Within PBEsol, substitutional aluminum on the mercury site (Al_{Hg}) (site 3 of 3) in BeHg3S4 (space group P1) (1 in 12) (remark: doubtful: it relaxed to a cell whose proportions differ from the given one's by over 8%) is found to have a substitution energy of -1.69 eV.

Within PBEsol, substitutional antimony on the tin site (Sb_{Sn}) in PdAuSn4 (space group P4/mmm) (1 in 16) is found to have a density of states within about 0.4 eV of the Fermi level of 0.452 states/eV per atom.

Within HSE06, CsNaPo (space group P4/nmm) is found to have a lattice constant a of 5.454 Å, a lattice constant c of 8.795 Å, a density of 4.632 g/cm³, a mean distance to the nearest neighbour of 3.510 Å and a shortest distance between two atoms of 3.256 Å.

A (101)-oriented surface of TaW4Mo5 (space group P4/mmm) (12.4 Å film) was studied in HSE06 (remark: doubtful: it includes the strain energy of another functional's geometry), where its surface energy equals 3.99 J/m2.

Within r2SCAN, substitutional zinc on the indium site (Zn_{In}) in In4PAs2Sb (space group I-42m) (1 in 16) is found to have a lattice constant a of 6.126 Å, a lattice constant c of 12.29 Å, a mean distance from the doped site to its 4 nearest neighbours of 2.508 Å and a change in volume per atom of -1.581 %.

Substitutional platinum on the ruthenium site (Pt_{Ru}) in RuNi3Al4 (space group Cmmm) (1 in 4) was studied in PBEsol, where its substitution energy equals -0.48 eV.

La6HfSc2 (space group Immm) was studied in MS0, where its formation energy equals 0.09 eV/atom.

Within PET-OMat-S (machine-learned potential), L10 NiFe is found to have a volume of 11.2 Å³/atom. In the lab, it shows a volume of 11.49 Å³/atom (diffraction).

A (100)-oriented surface of LuBiO4 (space group P21/c) (7.6 Å film) was studied in r2SCAN, where its mean distance to the nearest neighbour equals 2.094 Å, its distance between the film's outermost nuclei equals 6.014 Å and its shortest distance between two atoms equals 2.053 Å.

Nb2Co5Ir (space group I4/mmm) was studied in r2SCAN, where its density of states within about 0.4 eV of the Fermi level equals 0.790 states/eV per atom and its energy of mixing from NbIr3 and NbCo3 in the Pm-3m structure equals 12.95 meV/atom.

Within HSE06, a (11-20)-oriented surface of Cd3HgS2Se2 (space group R3m) (4.2 Å film) is found to have a theoretical smallest direct gap of 2.611 eV.

Within PET-OMat-S (machine-learned potential), substitutional magnesium on the antimony site (Mg_{Sb}) in permingeatite (Cu3SbSe4) (1 in 4) is found to have a substitution energy of -1.45 eV.

Within PBEsol, Co3Pt (space group I4/mmm) (remark: without LO-TO splitting) is found to have a highest zone-center phonon of 255 cm-1.

Within HSEsol, substitutional indium on the zinc site (In_{Zn}) (4-fold site) in CaZn3Al (space group I4mm) (1 in 15) is found to have a density of states within about 0.4 eV of the Fermi level of 0.342 states/eV per atom.

A (10-10)-oriented surface of Nb2W4Mo3 (space group P-3m1) (7.8 Å film) was studied in SG4, where its work function equals 3.99 eV.

A (010)-oriented surface of SrAgCrTe3 (space group P21/m) (6.3 Å film) was studied in r2SCAN, where its mean distance to the nearest neighbour equals 2.797 Å, its distance between the film's outermost nuclei equals 5.409 Å and its shortest distance between two atoms equals 2.632 Å.

Within HSE06, the (110) surface of ScHfCoZn (space group P4mm) (4.5 Å film) is found to have a density of states within about 0.2 eV of the Fermi level of 0.388 states/eV per atom and a largest spin moment on one atom of 1.621 μB.

The (100) surface of Ce2Pd2Pb (space group P4/mbm) (11.7 Å film) was studied in PBEsol, where its surface energy equals 1.42 J/m2.

A neutral nickel vacancy (V_{Ni}) (13-fold site) in Ni6In2N (space group P4/mmm) (36-atom cell) was studied in PBEsol, where its density of states within about 0.4 eV of the Fermi level equals 0.768 states/eV per atom.

A (100)-oriented surface of LaIr2GeSi (space group I4mm) (12.4 Å film) was studied in HISS, where its theoretical band gap equals 0.00 eV.

A (0001)-oriented surface of Pt2AgTe3 (space group P-3m1) (5.2 Å film) was studied in MS-PBEl, where its theoretical smallest direct gap equals 1.007 eV.

A (010)-oriented surface of AuAlS2 (space group P2/c) (14.1 Å film) was studied in r2SCAN, where its electron affinity equals 3.73 eV.

The (010) surface of Te (space group P212121) (12.7 Å film) was studied in PBEsol, where its surface energy equals 0.20 J/m2.

Within PBEsol+SOC, ErOs2Si2 (space group I4/mmm) is found to have a magnetic moment of 0.50 μB/atom.